Pd3Co (space group P63/mmc, No. 194), under biaxial strain of +1.5% in the (0001) plane, other dimensions fixed by DFT (PBEsol) -> magnetic moment 0.78 Bohr magnetons per atom; vs experiment: unstrained Pd3Co (alloy, Fm-3m): saturation moment per atom = 0.85 μB (magnetic induction)
C8H6O2 (space group P21/c, No. 14) by GW (G₀W₀@PBEsol) -> calculated lowest direct bandgap 5.008 eV
NbW3Se7Te (space group P3m1, No. 156) by OFR2 (remark: doubtful: it includes the strain energy of another functional's geometry) -> heat of formation -0.61 eV per atom
MnSn2 (space group I4/mcm, No. 140), under biaxial strain of +1.2% in the (110) plane by DFT (PBEsol) -> average volume per atom 19.1 Å3/atom; vs experiment: unstrained MnSn2 (I4/mcm): volume = 19.94 Å³/atom (157 K, diffraction)
SrB2S4 (space group Cccm) by PBEsol+D3 -> ΔE (vs. R-3 phase) -81.53 meV/atom
BaAuSn3 (space group I4mm, No. 107), under biaxial strain of -1% in the (001) plane by MVS -> mean density of states in a window of roughly ±0.2 eV centred on E_F 0.195 states/eV per atom
Ba4N2HCl (space group R-3m) by DFT (r2SCAN) -> effective mass of electrons 0.74 mₑ
Li2MgCoN2 (space group R3m) by DFT (PBEsol) (remark: not the ground state) -> Debye temperature from elastic constants 725.6 K